{"formula": "Fe2 Ga1 Mn1", "sg": "I4/mmm, no. 139", "xc": "GGA-PBEsol", "magnetic moment per atom [Bohr magnetons per atom]": 0.00}
{"formula": "Ba1 Hf3 O9 Sr2", "sg": "P-3m1, no. 164", "xc": "HSE06 hybrid DFT", "computed direct gap Eg,dir [eV]": 5.466}
{"formula": "S1 Se1 Zr1", "sg": "P3m1, no. 156", "xc": "rev-vdW-DF2", "mean atomic volume [Å³ per atom]": 24.0}
{"formula": "Bi1 Sb1", "sg": "Fm-3m, no. 225", "xc": "r2SCAN+SOC", "remark": "doubtful: it includes the strain energy of another functional's geometry", "energy per atom referenced to the P4/mmm structure [meV atom⁻¹]": -21.76}
{"formula": "C1 Ge1 Pb1 Sn1", "sg": "P3m1, no. 156", "xc": "PET-OMAD-S (machine-learned potential)", "E_form [eV/atom]": 0.75}
{"formula": "Sn2SbVO6", "sg": "Pmm2", "xc": "GGA-PBEsol", "remark": "doubtful", "maximum atom-resolved spin moment [μB]": 0.552}
{"formula": "Ga1 In2 P1 Sb2", "sg": "I-4m2, no. 119", "case": "uniaxial [001] strain of +1%", "xc": "PET-OMAD-S (machine-learned potential)", "strain energy [meV atom⁻¹]": 0.395, "uniaxial tensile stress (negative in compression) [GPa]": 0.447}
{"formula": "PtLi3Sn4", "sg": "P2/m", "case": "on the lattice of PtCu3Sn4", "xc": "GGA-PBEsol", "mean nearest-neighbor separation [Å]": 2.614, "mean bond length between the Li site and its 8 nearest neighbours [Å]": 2.674}
{"formula": "C1 Hf1 Si1 Ta1", "sg": "R3m, no. 160", "xc": "SevenNet-0 (machine-learned potential)", "remark": "without LO-TO splitting", "ω_max(Γ) [cm-1]": 510}
{"formula": "Mn1 Ni1 Pd1 Pt1", "sg": "Pmmm, no. 47", "xc": "GGA-PBE", "magnetic moment per atom [Bohr magnetons per atom]": 1.21}
{"formula": "rhombohedral BaTiO3", "case": "-1.6% isotropic strain within the (10-10) plane", "experimental value": "unstrained BaTiO3 (P4mm): smallest direct gap = 3.05 eV (298 K, optical absorption)", "xc": "HSE06 hybrid DFT", "computed direct gap Eg,dir [eV]": 4.113}
{"formula": "ordered Mg0.25Zn0.75O", "sg": "Amm2, no. 38", "case": "uniaxial [010] strain of -1.2%", "experimental value": "Mg0.25Zn0.75O (alloy, P63mc): band gap = 3.83 eV (film, optical absorption)", "xc": "DFT-LDA", "computed band gap Eg [eV]": 1.16}